* β-Li3PO4 (Pmn21), -2% uniaxial strain along [100]: GW (G₀W₀@PBEsol) calculated direct band gap 9.042 eV [experiment: unstrained Li3PO4 (Pnma): optical gap 8.16 eV (single crystal, 293 K, optical absorption edge at K = 100 cm-1)]
* BiInS3 (R3m): DFT (LDA) hole effective mass mh* harmonically averaged over directions 0.796 m_0
* 1T-NbS2 (P-3m1), +1% uniaxial strain along [11-20]: r2SCAN+D3(BJ) cell length a 3.368 angstrom, c 5.856 angstrom, density 4.506 g cm⁻³, average nearest-neighbor distance ⟨dNN⟩ 2.470 angstrom, shortest S–neighbor distance in the first coordination shell 2.470 angstrom, longest center-to-vertex distance in the S coordination polyhedron 2.475 angstrom [experiment: NbS2 (P-3m1): a = 3.42, c = 5.938 Å (film, 293 K, synchrotron powder XRD); unstrained NbS2 (phase not stated): density 4.6 g/cm³]
* AuCdAlTe3 (Cm): DFT (PBEsol) cell volume per atom 31.1 Å³ per atom
* Nb3Mo5 (P4/mmm): optB88-vdW calculated electronic band gap 0.00 eV
* Rb4CuAgP2 (C2/m), C2/m atomic arrangement with 33% mixed pairs: DFT (LDA) (remark: doubtful: it includes the strain energy of another functional's geometry) formation energy -0.33 eV atom⁻¹
* LaAlO3 (Pm-3m), cell parameters taken from LaTiO3: DFT (PBEsol) calculated direct band gap 3.441 eV [experiment: unstrained LaAlO3 (R-3c): band gap 5.6 eV (single crystal, optical measurement)]
* ScInGaNiO6 (R3): mBEEF density of states N(E) averaged over approximately EF ± 0.2 eV 0.442 states/eV per atom, near-EF spin polarization 100 %, largest atomic spin magnetic moment 0.993 Bohr magnetons
* Ti3Rh2Cu2Al (Pmm2), (001) in-plane biaxial strain of +2.4%: LAK density of states N(E) averaged over approximately EF ± 0.2 eV 0.824 states/eV per atom
* CdHg5SSe5 (P3m1): DFT (PBEsol) G_Hill 14.00 GPa, VRH Young's modulus 38.58 GPa, elastic tensor component C11 71.93 GPa, elastic tensor component C12 46.03 GPa, elastic tensor component C13 38.23 GPa, elastic tensor component C33 83.11 GPa
* GeBr2 (P-3m1): DD-RSH-CAM calculated direct band gap 3.282 eV
* AgSbO2 (R-3m): r2SCAN+D3(BJ) density of states N(E) averaged over approximately EF ± 0.2 eV 0.691 states/eV per atom, mean Fermi velocity ⟨vF⟩ 3.007 10⁵ m/s
* Mn5Pt (C2/m): PET-OMat-S (machine-learned potential) G_Hill 77.19 GPa, VRH Young's modulus 191.1 GPa, Poisson's ratio (Voigt–Reuss–Hill average) 0.238, polycrystalline longitudinal sound velocity 4.704 km/s, shear sound speed (polycrystalline) 2.758 km/s, ΘD (elastic) 389.0 K
* Ta4Ir5Sb5 (I-4): hybrid DFT (HSE06) calculated electronic band gap 1.59 eV
* PdPtFe6 (P-6m2): MACE-MPA-0 (machine-learned potential) (remark: without LO-TO splitting) maximum zone-center phonon frequency (no LO-TO splitting) 202 cm-1
* MnSn2O2Cl2 (C2/m), spins parallel: PBEsol+SOC net magnetization 0.71 μ_B/atom